Computed values

## Gd4GaSbS9 (#41)
PBE0 results
calculated E_gap: 3.82 eV
measured: band gap 2.41 eV (orthorhombic)

## monoclinic indium orthotantalate
PBE results
formation energy from the elements: -2.34 eV atom⁻¹

## K2PdSe10 (#55), r2SCAN+rVV10 optimized structure
r2SCAN0 results
calculated min. direct gap: 2.42 eV

## spinel cadmium selenochromite (#227)
BLYP results
elastic stiffness c33: 81.1 GPa
elastic stiffness c44: 32.6 GPa
elastic stiffness c66: 32.6 GPa

## antifluorite sodium monosulfide, r2SCAN-optimized structure
diffusion Monte Carlo results
atomization energy per atom: 3.00 eV atom⁻¹
measured: cohesive energy 204.7 kcal/mol (experimental atomization energy per formula unit)

## beta-germanium disulphide
HSE06 results
calculated E_gap: 3.54 eV
measured: GeS2 (amorphous): optical gap 3.15 eV

## columbite-type calcium metaniobate, r2SCAN-optimized structure
r2SCAN with independent particles and r2SCAN's gap results
ε_inf: 4.85

## dinickel orthosilicate spinel
vdW-DF2 results
volume per atom: 10.1 Å³/atom
measured: volume 9.30 Å³/atom (293 K, diffraction)